Calculated properties

Within DFT (LDA), the (100) facet of Cs2CuBrCl6 (space group #139) (3.7 Å film) (remark: doubtful: the gap is so narrow that the bands may be crossed or inverted) is found to have a theoretical electronic band gap of 0.02 eV.
Within HISS, the (100) facet of Rh-Cu compound RhCu5 (space group #65) (7.3 Å film) is found to have a theoretical electronic band gap of 0.00 eV.
A (001) film of HfNb6Mo2 (about 9 Å thick (on the ordered crystal's own axes)) was studied in PBEsol+SOC, where its theoretical electronic band gap equals 0.00 eV.
The (001) surface of VO (space group P4/nmm) (17.9 Å film) was studied in DFT-HSE06, where its theoretical electronic band gap equals 0.00 eV.
Within DFT-HSE06, SrSnF6 (space group Immm) is found to have a theoretical electronic band gap of 8.04 eV.
As measured, bulk LaBS3 (Pna21) has a band gap of 2.9 eV (powder, diffuse reflectance). Within HISS, the (100) surface of LaBS3 (space group P21/m) (20.1 Å film) is found to have a theoretical electronic band gap of 2.91 eV.
Within DFT-HSE06, the rubidium magnesium manganese chloride RbMgMnCl6 (space group #5) is found to have a theoretical electronic band gap of 1.99 eV.
A (010) slab of Ti-Pt compound TiPt2 (about 8 Å thick, with Ag for the outermost Pt) was studied in DFT-HSE06, where its theoretical electronic band gap equals 0.00 eV.
The (100) facet of In4SbSe3 (space group #139) (11.8 Å film) was studied in DFT-HSE06, where its theoretical electronic band gap equals 0.00 eV.
Within DFT-r2SCAN, the Ti-Co-Ir-Rh compound Ti2CoIrRh2 (space group #13) is found to have a theoretical electronic band gap of 0.00 eV.
Within DFT (LDA), the Ir-Ni compound Ir4Ni (space group #166) is found to have a theoretical electronic band gap of 0.00 eV.
A (11-20) film of Ru2Co2NiAl5 (about 8 Å thick (on the ordered crystal's own axes), with Si for the outermost Al) was studied in DFT-PBEsol, where its theoretical electronic band gap equals 0.00 eV.
Within r2SCAN+rVV10, the niobium vanadium oxide NbVO5 (space group #31) is found to have a theoretical electronic band gap of 2.06 eV.
Within DFT-PBEsol, the (010) facet of scandium oxide ScO2 (space group #12) (6.7 Å film) is found to have a theoretical electronic band gap of 2.90 eV.
Within DFT-HSE06, the Sr-Au-Sn compound SrAu3Sn2 (space group #12) is found to have a theoretical electronic band gap of 0.00 eV.
A (10-10) slab of scandium indium nitride Sc2InN (about 14 Å thick (on the ordered crystal's own axes), with Ga for the outermost In) was studied in HISS, where its theoretical electronic band gap equals 0.00 eV.